[GGA-PBEsol] Ni3Co3MoTa (Pm), biaxially strained by -2.25% in the (001) plane, cell otherwise fixed: computed band gap Eg = 0.0 eV
[HSE] TaPb2ScO6 (Pmm2), Pmm2 atomic arrangement with 67% mixed pairs: computed band gap Eg = 3.7 eV
[PBE0] Sn3MgO4 (P4mm): computed band gap Eg = 2.2 eV
[HSE06@PBE] MgCd2SnO4 (Amm2), +2% uniaxial strain along [010], other dimensions held: computed band gap Eg = 1.3 eV
[HSE06@PBE] In2GeSiO7 (Cm), biaxially strained by +3% in the (001) plane, cell otherwise fixed: computed band gap Eg = 3.7 eV
[GGA-PBEsol] CdHg4SeTe4 (I-4), keeping the Hg4ZnSeTe4 lattice: computed band gap Eg = 0.0 eV
[r²SCAN] CdSiCS (P3m1), ε_[0001] = -0.5%, uniaxial: computed band gap Eg = 1.0 eV
[GW (G0W0 from PBE)] InGaZnO4 (IGZO) (R3m): computed band gap Eg = 2.8 eV [expt.: InGaZnO4 (R-3m): band gap = 3.27 eV (powder, optical gap)]
[MS2] ZrGeO4 (zirconium germanate) (I-4m2), (110) in-plane biaxial strain of +1.5%: computed band gap Eg = 3.2 eV
[HSE] HfGeO4 (hafnium germanate) (P-4m2), keeping the HfTiO4 lattice: computed band gap Eg = 2.3 eV
[GGA-PBEsol] Ga4As3N (P-43m): computed band gap Eg = 0.0 eV
[GW (G0W0 from LDA)] tetragonal PTO: computed band gap Eg = 3.2 eV